Computed values

1. TiSn<sub>2</sub>O<sub>4</sub> in P4<sub>2</sub>/mbc, No. 135: DFT-PBEsol density 5.46 g/cm³, energy above competing phases 8 meV/atom
2. As<sub>2</sub>S<sub>9</sub> in R32, No. 155: r²SCAN+rVV10 hole mass in the lightest direction 1.83 mₑ, hole mass in the heaviest direction 6.73 mₑ, distance from the holes' edge to the other spin's 0.00 eV, holes' distance to the next band at their edge 0.46 eV
3. La2SeS2 in Pnma: DFT-r2SCAN energy of formation -2.5 eV/atom
4. Ti2MnOs3 in P-3m1: DFT-r2SCAN largest atomic moment 3.42 μB, magnetisation 0.45 T, size of the spin polarisation at Fermi level 63 %, lead of parallel spins over the best other order 31.6 meV per magnetic atom
5. HfTaC2 in P4/nmm: DFT-r2SCAN shear modulus 221 GPa, Young's modulus 529 GPa; vs experiment: HfTaC2 (alloy, Fm-3m): Young's modulus = 523.8 GPa
6. Ca4Ni23Rh11 in P-3m1: a learned potential, on a structure that the potential relaxed and DFT didn't volume by a learned potential, on a structure that it relaxed and DFT didn't 13.64 Å³ per atom, formation energy by a learned potential, on a structure that it relaxed and DFT didn't 0.014 eV per atom, energy above rivals by a learned potential, on a structure that it relaxed and DFT didn't 126 meV per atom
7. CaCuAl in P-6m2: DFT-r2SCAN shear modulus 19 GPa, Young's modulus 51 GPa
8. Ti<sub>3</sub>Pt<sub>2</sub>C<sub>2</sub> in R-3m, No. 166: DFT-r2SCAN energy of formation -0.9 eV/atom
9. La2IrO6 in P21/c: harmonic phonons (r²SCAN, with PBEsol+U's Born charges) lowest optical phonon at Γ (negative if imaginary) by r2SCAN 72 cm⁻¹, highest phonon at Γ without the LO shift by r2SCAN 698 cm⁻¹, lowest phonon among the waves that double the cell (negative if imaginary) by r2SCAN 45 cm⁻¹, most imaginary phonon (negative, or 0 if there is none) by r2SCAN 0 cm⁻¹, top of the phonon spectrum by r2SCAN 698 cm⁻¹, mean phonon frequency by r2SCAN 320 cm⁻¹
10. LiZn2BO4 in I-42m: DFT-r2SCAN shear modulus 64 GPa, Young's modulus 169 GPa
11. Ti2OsO6 in Pmma: DFT-r2SCAN bulk modulus 239 GPa
12. Li<sub>3</sub>Mg<sub>24</sub>Zn<sub>8</sub>Al<sub>3</sub>HfO<sub>40</sub> in P3, No. 143: DFT-r2SCAN calculated least direct gap 3.10 eV
13. ZnAl<sub>2</sub>GeAs<sub>4</sub> in Cmc2<sub>1</sub>, No. 36: DFT-r2SCAN electronic permittivity by r2SCAN 10.29
14. K<sub>3</sub>LaIr<sub>6</sub>O<sub>19</sub> in R3, No. 146: DFT-r2SCAN net moment 0.0 μB/atom
15. LiMgAs in F-43m, No. 216, point defect Ge<sub>As</sub>: the study of a defect (r²SCAN+rVV10, against HSE06's band edges, with one trapped carrier's self-interaction removed) defect's formation energy in mid-gap, under the growth that favours it 0.70 eV
16. Sr<sub>3</sub>Cu<sub>3</sub>Mn<sub>2</sub>O<sub>4</sub>Se<sub>3</sub> in Pm, No. 6: DFT-r2SCAN net moment 0.0 μB/atom
17. TiPtSi in F-43m, No. 216: DFT-r2SCAN density 8.91 g/cm³, energy above competing phases 12 meV/atom, cohesive energy 6.07 eV/atom
18. MgBe2Te3 in Cc: derived from a search for surface states (r²SCAN+rVV10) (remark: may differ on a face or cut of like energy) share of the crystal's semilocal gap that the face keeps 93 %
19. MgSb<sub>2</sub> in Immm, No. 71: r²SCAN+rVV10 volume 26 Å³/atom
20. Rb<sub>8</sub>WMo<sub>8</sub>Sb<sub>6</sub>TeO<sub>48</sub> in C2, No. 5: HSEsol net moment 0.0 μB/atom
21. LaNb<sub>3</sub>O<sub>9</sub> in P2<sub>1</sub>2<sub>1</sub>2<sub>1</sub>, No. 19: DFT-HSE06 calculated least direct gap 3.66 eV
22. CaHf15O31 in P1, (1-10) surface: DFT-r2SCAN surface energy 1.3 J/m2
23. Be<sub>2</sub>Al<sub>3</sub>As<sub>3</sub>Te<sub>2</sub>(11-20) slab in R3m, No. 160: DFT-r2SCAN (remark: on (11−20), with the saddle 0.73 eV below the gas) barrier to splitting gaseous NH3 in r2SCAN 0.00 eV
24. PbIn<sub>16</sub>Se<sub>7</sub>S<sub>16</sub>(0 0 1) slab in C2, No. 5: DFT-r2SCAN (remark: perhaps lowered by a distortion) surface energy 0.4 J/m2
25. Li<sub>3</sub>SiS in R-3m, No. 166: r²SCANh calculated least direct gap 2.52 eV, density 1.68 g/cm³, energy above competing phases 30 meV/atom
26. Zr<sub>4</sub>W<sub>3</sub>Re<sub>5</sub>(1 0 0) slab in Pm, No. 6: DFT-r2SCAN surface energy 2.9 J/m2
27. CsBa2Ta2O6(BO3) in Pmc21: DFT-r2SCAN net moment 0.0 μB/atom
28. ScHfSb(0 0 1) slab in P4/nmm, No. 129: DFT-r2SCAN work function 2.8 eV
29. Sc<sub>3</sub>HfN(01-12) slab in P3m1, No. 156: DFT-r2SCAN surface energy 1.4 J/m2
30. LaSF in P4/nmm: DFT-r2SCAN bulk modulus 99 GPa
31. Ni6RuZn in I41/amd: DFT-r2SCAN shear modulus 99 GPa, Young's modulus 259 GPa
32. Li<sub>2</sub>Pt<sub>2</sub>Ga<sub>3</sub>Si(1 1 2) slab in P-4m2, No. 115, slab: large: RPBE adsorption energy of H by RPBE -0.04 eV, adsorption energy of S by RPBE -1.46 eV, adsorption energy of H less that of S by RPBE 1.42 eV